| Crystal | Space group | Theory | Result | expt. |
|---|---|---|---|---|
| monoclinic Cl3 H1 S3 Zr2 | No. 8 | r2SCAN | mean atomic volume 25.3 Å3/atom | - |
| cubic Be4 N2 O1 | No. 227 | r2SCAN | TD-DFT optical penetration depth δ_p at λ = 30.4 nm 23.5 nm; TD-DFT optical penetration depth δ_p at λ = 58.4 nm 6.6 nm; TDDFT reflectance at 30.4 nm 1.47 %; TDDFT reflectance at 58.4 nm 29.1 % | - |
| orthorhombic Br1 Cl1 Sn1 | No. 62 | HSE06 | theoretical band gap 3.40 eV | - |
| monoclinic Fr1 O6 Ta1 U1 | No. 13 | r2SCAN | formation energy -3.08 eV atom⁻¹ | - |
| orthorhombic Cr1 Se6 Sn2 Tl1 | No. 63 | r2SCAN+rVV10 | mean atomic volume 28.9 Å3/atom | - |
| Y2RuI2 | P-3m1 | r2SCAN+rVV10, from the Fermi surface | average unscreened plasma frequency 0.98 eV | - |
| thortveitite-type scandium digermanate | - | r2SCAN, averaged at 300 K | average hole effective mass 6.56 m0 | - |
| rhombohedral Al1 Na2 O2 | No. 166 | r2SCAN+rVV10 | magnetization M 0.00 μ_B/atom | - |
| hexagonal Mg2 Mo5 N9 Zn2 | No. 187 | r2SCAN | mean atomic volume 9.8 Å3/atom | - |
| tetragonal Li4SiO4 (tetralithium orthosilicate) | No. 84 | r2SCAN | mean atomic volume 9.8 Å3/atom | - |
| monoclinic BiB3O6 (BiBO) | No. 13 | r2SCAN | theoretical band gap 3.96 eV | BiB3O6 (C2): band gap 4.55 eV (single crystal) |
| LiZn2Ge | Fm-3m | r2SCAN | α_sol (flat surface) 25 %; plasmonic quality factor −ε_1/ε_2 at 633 nm 0.36; reflectivity at 633 nm 72 %; visible light transmittance of a film 10 nm thick 9 %; reflectivity difference ΔR between polarisations at λ = 633 nm 0 points; ratio of the second-largest to the largest principal plasma energy 1 | - |